First-principles data

Formula & Space group & System & Method & Formation energy from the elements [eV per atom] & experiment \\
\hline
Ga16Sn7ReO32 & Cm & - & r2SCAN & -1.7 & - \\
Ba5Sb2O2 & C2/m & - & r2SCAN & -1.9 & - \\
Zr2Ni7 & C2/m & - & r2SCAN & -0.4 & formation enthalpy = -366 kJ/mol (by direct synthesis calorimetry) \\
MgHgSi2P4 & I-4, #82 & - & r2SCAN & -0.3 & - \\
Ba2GeSb2 & P2_1/c, #14 & - & r²SCAN+rVV10 & -1.0 & - \\
La4AuI5 & C2/m, #12 & - & r²SCAN+rVV10 & -1.4 & - \\
Lu2Cu3Ga & Cm & no spin & r2SCAN & -0.4 & - \\
BaCaSn & Pnma & - & HSE06 & -0.8 & - \\
PbPa15N16 & Im-3m, #229 & - & PBEsol & -1.6 & - \\
TaNb3C4 & Cmmm, #65 & - & PBEsol & -0.6 & - \\
SrMg6Al2 & P4/mmm & - & r²SCAN+rVV10 & -0.1 & - \\
V64GeSi31C32 & P-6m2 & - & r2SCAN & -0.6 & - \\
ThNi3Si2 & C2/m & - & r2SCAN & -0.7 & - \\
Bi3Se4 & R-3m & - & r²SCAN+D4 & -0.3 & formation enthalpy = -204.5 kJ/mol (powder, 298 K, EMF of concentration cells) \\
AgCdGaTe3 & I-42d & - & r2SCAN & -0.4 & - \\
Fe2Ga3 & P-3m1, #164 & - & PBEsol & -0.2 & - \\
1:2 ordered perovskite Ba3CaTa2O9 & - & - & HSE06 & -3.1 & - \\
Hf27C18N9H & P3m1, #156 & NSP calculation & r2SCAN & -1.4 & - \\
WS2 & P6_3/mmc, #194 & - & HSE06+D3 & -0.9 & formation enthalpy = -259.4 kJ/mol (C7, 298.15 K) \\
LaBi3Ni4O12 & P1 & - & r²SCAN+U+rVV10 & -1.5 & - \\
C40 HfSn2 & - & - & r2SCAN & -0.3 & - \\
HfCuGe2 & P4/nmm & - & r²SCAN+rVV10 & -0.4 & - \\
Sn4TeSe3 & Pm & - & optB86b-vdW & -0.4 & - \\
Ba9Nb10O30 & P-1, #2 & - & r2SCAN & -3.1 & - \\
Cu2SnS3 & Cc, #9 & - & B3LYP & -0.4 & formation enthalpy = -0.4557 eV/atom (powder, measured enthalpy of 2CuS + SnS reaction) \\
Y4As2O & I4/mmm, #139 & - & r2SCAN & -1.7 & - \\
Ba2CrMoO6 & I4/mmm, #139 & - & r²SCAN+U & -2.7 & - \\
Bi6O8Te & R-3, #148 & - & HSE06 & -1.0 & - \\
monoclinic CaGa2O4 & - & - & r2SCAN & -2.5 & - \\
In2TeSe & P-6m2, #187 & - & r2SCAN & -0.6 & - \\
Hf5RhSb2 & I4/mcm, #140 & - & LDA & -0.6 & - \\
YRu2O6 & P-31m, #162 & - & r2SCAN & -1.9 & - \\